Simulation summary

When RhRb3H6 in Fm-3m, #225 is calculated with PBEsol, the K0 is 25 GPa.
We ran r2SCAN+D3(BJ) on Ga5InTe3Se3 in Cm, #8 (+1% biaxial strain in the (001) plane) and found that its me* is 0.27 m₀.
When BiCaTe2Br in C2/m, #12 is calculated with r²SCAN, the directional harmonic mean hole mass ⟨1/mh*⟩⁻¹ is 1.761 m₀.
When Sc2H2FBr3 in P3m1, #156 is calculated with PET-MAD-S 1.6+D3(BJ) (machine-learned potential), the formation enthalpy is -1.96 eV atom⁻¹.
When BiCa4Se2Cl in I4/mmm, #139 is calculated with PBEsol (remark: without LO-TO splitting), the highest phonon wavenumber at q = 0 (without LO–TO splitting) is 231 cm⁻¹.
When AlIn5P3Sb3 in P3m1, #156 is calculated with optPBE-vdW, the K0 is 46 GPa.
We ran rVV10 on C5FeO5 in C2/c, #15 (at 0.5 GPa) and found that its atomic volume is 14.6 Å3/atom. Experimentally, C5FeO5 (C2/c) at ambient pressure has a volume of 16.01 Å³/atom (diffraction).
When CuCa2BaSi2O8 in P-3m1, #164 is calculated with PBEsol, the formation enthalpy is -2.68 eV atom⁻¹.